Q: What does LDA give for a P-for-Se substitution (site 3 of 4) in Ti2ZrHfSe8 in P2/m (1 in 16) (remark: doubtful: it includes the strain energy of another functional's geometry)?
A: The ΔE_sub is 1.65 eV.

Q: What does r2SCAN+rVV10 give for ferroelectric TaLiO3 in R3c?
A: The cell volume per atom is 10.4 Å^3/atom.
In the lab, it shows a volume of 10.57 Å³/atom (293 K, diffraction).

Task: estimate the r²SCAN result for a neutral Pt vacancy in BaPtSb in P-6m2 (24-atom cell) (remark: doubtful).
Answer: DOS within ~0.4 eV of E_F 0.514 states/eV per atom

Q: What does LDA give for a sheet of SnGeSe2 in P2_1/m (2 layers)?
A: The EA is 4.35 eV.